First-principles data

When the titanium copper zinc silicide Ti2CuZnSi4 in P-4m2 is calculated with DFT-PBEsol, the density of states within about 0.2 eV of the Fermi level is 0.202 states/eV per atom.
We ran PW91 on tetragonal PTO in P4mm and found that its theoretical band gap is 1.95 eV.
When the barium calcium hafnium oxide BaCaHf2O6 in Fm-3m is calculated with DFT-PBEsol (remark: doubtful), the hole mass (harmonic mean over directions) is 1.186 m_e.
We ran DFT-PBE on BAlAsSb in R3m and found that its theoretical smallest direct gap is 1.077 eV.
When ordered Sn0.5Ge0.5Te in Imma is calculated with DFT-r2SCAN, the formation energy is -0.11 eV/atom.
When Sc2In3AlN6 in Amm2 is calculated with LDA (VWN), the theoretical band gap is 1.20 eV.
When rock-salt hafnium mononitride is calculated with PBEsol+SOC, the density of states within about 0.2 eV of the Fermi level is 0.297 states/eV per atom and the mean Fermi velocity is 10.87 10⁵ m/s.
When barium monogermanide in Cmcm is calculated with AM05, the density of states within about 0.2 eV of the Fermi level is 0.341 states/eV per atom.
When B20 ruthenium monosilicide ((001)-plane biaxial strain: -0.75%) is calculated with DFT-PBEsol, the lowest optical phonon at the zone centre (negative if imaginary) is 163.3 cm⁻¹.
We ran DFT-PBE on SnGe3Si2N8 in Pm (remark: doubtful: it includes the strain energy of another functional's geometry) and found that its formation energy is -0.21 eV/atom.
When the lanthanum scandium lutetium oxide La2ScLuO6 in Pm (-1% uniaxial strain parallel to [001]) is calculated with DFT-PBE, the volume is 14.7 Å³/atom.
When a 2D sheet of tin diiodide is calculated with vdW-DF-cx, the mean in-plane Young's modulus of the sheet is 16.19 N/m.
When SrPd2PAs in P4mm is calculated with SevenNet-l3i5 (machine-learned potential), the volume is 19.3 Å³/atom.
When LaHg2 intermetallic in P6/mmm is calculated with RPBE, the theoretical band gap is 0.00 eV.
When the titanium palladium silicide TiPdSi2 in P2_1/m ((100)-plane biaxial strain: +0.8%) is calculated with DFT-PBE, the volume is 15.3 Å³/atom.
When TaV2MoO6 in R3 (+1% uniaxial strain along [0001]) is calculated with DFT-PBEsol, the density of states within about 0.2 eV of the Fermi level is 0.393 states/eV per atom, the spin polarisation near the Fermi level is 74.81 % and the largest spin moment on one atom is 1.476 μB.
We ran DFT-PBEsol on B2 TaRu and found that its volume is 15.5 Å³/atom. When it is measured, the volume is 16.19 Å³/atom (diffraction).
We ran DFT-PBE on the zirconium oxide Zr3O in R-3c and found that its volume is 18.1 Å³/atom. In the lab, it shows a volume of 17.83 Å³/atom (diffraction).
We ran DFT-PBE on the iron cobalt boride Fe5CoB6 in Amm2 (under biaxial strain of +3.6% in the (100) plane, other dimensions fixed) and found that its density of states within about 0.4 eV of the Fermi level is 0.746 states/eV per atom, its spin polarisation near the Fermi level is -41.75 %, its largest spin moment on one atom is 1.761 μB and its mean in-plane stress, positive in tension is 16.48 GPa.
We ran DFT-PBE on BaSrHf2O6 in P4/mmm and found that its theoretical smallest direct gap is 4.060 eV.
We ran PET-MAD-S 1.6+D3(BJ) (machine-learned potential) on θ-aluminum oxide and found that its volume is 9.3 Å³/atom. When it is measured, the volume is 9.37 Å³/atom (diffraction).
We ran DFT-r2SCAN on the vanadium niobium selenide VNbSe4 in P-6m2 and found that its density of states within about 0.2 eV of the Fermi level is 0.454 states/eV per atom, its spin polarisation near the Fermi level is 8.39 % and its largest spin moment on one atom is 1.089 μB.
We ran DFT (LDA) on Zn2NCl in P3m1 (+2% biaxial strain in the (0001) plane) (remark: doubtful: the gap is so narrow that the bands may be crossed or inverted) and found that its theoretical band gap is 0.02 eV. When unstrained Zn2NCl (Pna21) is measured, the band gap is 3.21 eV.
We ran DFT (LDA) on NiAs-type titanium arsenide ((0001)-plane biaxial strain: +0.8%) and found that its density of states within about 0.2 eV of the Fermi level is 0.784 states/eV per atom, its mean Fermi velocity is 3.008 10⁵ m/s, its energy relative to the unstrained cell is 0.911 meV/atom and its mean in-plane stress, positive in tension is 1.251 GPa.